DFT results

a photodiode's simulation (drift-diffusion, with HSE06's gap and carriers and r2SCAN's spectrum) gives Tl2CeCu2S4 (space group C2/m) (wavelength: 850, thickness: 1500, diameter: 30, bias: 3, gap: HSE06, bands: hse06) (remark: for evenly absorbed light, since the calculation absorbs none) a PD bandwidth of 0.0411 GHz and a J_sat of 17.5 A/cm².
r²SCAN gives LiYSiO₄ (space group P2₁/c, no. 14) a κ_L along a at 300 K (BTE, r2SCAN) of 8.06 W m⁻¹ K⁻¹, a b-axis lattice thermal conductivity at 300 K from the Boltzmann transport equation with r2SCAN of 6.95 W m⁻¹ K⁻¹, a c-axis phonon thermal conductivity κ_ph at T = 300 K (Boltzmann transport equation, r²SCAN meta-GGA) of 5.94 W m⁻¹ K⁻¹, a phonon mean free path at 50% cumulative lattice thermal conductivity at 300 K (BTE, r2SCAN) of 42.3 nm, an average lattice thermal conductivity κ_L at 300 K without isotope scattering (Boltzmann transport equation, r2SCAN) of 6.85 W m⁻¹ K⁻¹ and a 4-phonon to total scattering rate ratio for heat-carrying modes (phonon BTE, r2SCAN, 300 K) of 4.1 %.
r2SCAN+DMFT at 600 K with no U on the anions and a fixed double counting predicts that NaFe₄As₁₂ (space group Im3̄, no. 204) has a visible light transmittance of a 10 nm metal film (DMFT) of 17 %, a paramagnetic gap from the DMFT optics calculation of 0.0 eV, an optical spectral weight ratio SW_DMFT/SW_band (0.5 eV cutoff) of 77 %, an optical absorption coefficient α at λ = 5000 nm (DMFT) of 21.1 per μm, a DMFT reflectance at 5000 nm of 81 % and a solar absorptance α_s of a planar surface (DMFT) of 51.3 %.
r²SCAN gives Ag2CdSnSe2S2 (space group C2) a total magnetic moment per atom of 0.00 μB/atom.
HSE06 predicts that Zn₂Sn₂SbP₃ (space group C2, no. 5) has a computed minimum direct band gap of 1.02 eV.
the bands' velocities (r2SCAN, with PBEsol's spin-orbit correction) gives Y₂SnSe (space group Cmcm, no. 63) a Drude plasma frequency calculated with r2SCAN of 2.82 eV.
r2SCAN+D4 gives Sb₄SeS₂ (space group R3̄m, no. 166) a total magnetic moment per atom of 0.00 μB/atom.
r2SCAN with the gap of HSE06, with independent particles gives MgSbF₅ (space group C2/c, no. 15) an extinction coefficient κ of the film at a wavelength of 193 nm of 0.45 and a Re(ñ) of the film at 193 nm of 1.85.
r2SCAN, for the best-conducting or the mean polarisation gives full-Heusler Co₂MnAl (remark: above a zero of ε1 at 0.84 eV that is too damped to count) a lowest plasmon energy ħω_p (highest-conductivity or averaged polarization) of 17.01 eV.
r2SCAN+rVV10 predicts that PdSnSe₂ (space group Imma, no. 74) has a cell volume per atom of 23.9 Å³ per atom.
r²SCAN gives PdS (space group P4₂/mmc, no. 131) a total magnetic moment per atom of 0.00 μB/atom.
r²SCAN gives trigonal FePO₄ a cell volume per atom of 13.8 Å³ per atom. In the lab, it shows a volume of 13.66 Å³/atom (293 K, diffraction).
Boltzmann equation in r2SCAN+rVV10 predicts that 1T-ZrSe₂ (space group P3̄m1, no. 164) has a relative coherence contribution to the lattice thermal conductivity at 300 K (BTE, r2SCAN) of 1.00 %, a lattice thermal conductivity anisotropy ratio κ_max/κ_min at 300 K (BTE, r2SCAN) of 4.97, a κ_lat along the lowest-conductivity axis (T = 300 K, BTE, r²SCAN) of 2.22 W m⁻¹ K⁻¹, an average phonon linewidth-to-frequency ratio at 300 K from the Boltzmann transport equation with r2SCAN of 1.80 % and a direction-averaged lattice thermal conductivity κ_L at 300 K from dispersion-corrected r2SCAN of 8.1 W m⁻¹ K⁻¹.
r2SCAN, Reuss's bound at 300 K gives SrYScTe₄ (space group Pnma, no. 62) a bulk modulus in the Reuss approximation at T = 300 K from the r2SCAN meta-GGA of 43.1 GPa.
r2SCAN+rVV10 predicts that a (110)-oriented Ag₂HgGeTe₃S surface (space group Cm, no. 8) has a surface energy γ of 0.37 J/m^2.
r²SCAN predicts that cubic perovskite RbCaF₃ has an enthalpy of formation of -3.73 eV/atom.